DFT results

| Formula | Space group | Case | Functional | Remark | Result | lab value |
|---|---|---|---|---|---|---|
| InI | Cmcm | +0.8% uniaxial strain along [010] | r2SCAN+D3(BJ) | - | theoretical Eg^dir 1.637 eV | - |
| CoNi4Si10 | R-3m | -0.75% axial strain in the [0001] direction | DFT-PBEsol | - | volume per atom 12.8 Å³/atom | - |
| ordered In0.75Ga0.25N | P3m1 | -2% (0001) biaxial strain | DFT-PBE | - | strain energy per atom 9.981 meV atom⁻¹; average in-plane normal stress (+ tensile, − compressive) -5.338 GPa | - |
| beta-Si3N4 | - | - | GFN1-xTB (tight binding) | - | volume per atom 11.3 Å³/atom | volume 10.42 Å³/atom (diffraction) |
| LiAuTe | Cmcm | - | DFT-PBEsol | - | volume per atom 22.7 Å³/atom | - |
| ordered Sc0.5Ga0.5N | R-3m | - | PET-MAD-S 1.6 (machine-learned potential) | - | formation energy per atom -1.20 eV/atom | - |
| thortveitite-type Mg2As2O7 | C2/m | -1.6% axial strain in the [100] direction | HSE06@PBE | - | theoretical Eg^dir 5.172 eV | - |
| Ti3Pb | P63/mmc | ε_biax = +3.6% in the (0001) plane, all other strains zero | DFT (r2SCAN) | - | average nearest-neighbor distance 2.967 Å; shortest Ti nearest-neighbour distance 2.945 Å; distance from titanium to the furthest atom in its first coordination sphere 3.216 Å | - |
| HgZnSn2O6 | R3 | +1.2% (0001) biaxial strain | optB88-vdW | doubtful | hole effective mass mh* harmonically averaged over directions 3.062 mₑ | - |
| Tm3Mn2Ni11C2 | Cmmm | - | DFT-PBE | - | unit-cell parameter a 4.930 Å; lattice parameter b 8.631 Å; unit-cell parameter c 10.79 Å | - |
| ordered W0.5Mo0.5Al5 | P312 | - | DFT (r2SCAN) | - | near-Fermi-level density of states (DOS, window half-width ≈ 0.4 eV) 0.180 states/eV per atom | - |
| InTe | - | 2D form | HSE06@PBE | - | ionization energy 5.78 eV | - |
| W4Ti | R-3m | - | EAM (force field) | - | compression modulus 239 GPa | - |
| SnZrGe2Se8 | Pmm2 | - | DFT (LDA) | - | near-Fermi-level density of states (DOS, window half-width ≈ 0.4 eV) 0.482 states/eV per atom | - |
| Cs2GeI6 | Fm-3m | -2.4% axial strain in the [110] direction | SevenNet-0 (machine-learned potential) | - | volume per atom 45.1 Å³/atom | - |
| CaCu5-type YCu5 | - | -1.5% (0001) biaxial strain | DFT (LDA) | - | theoretical bandgap 0.00 eV | - |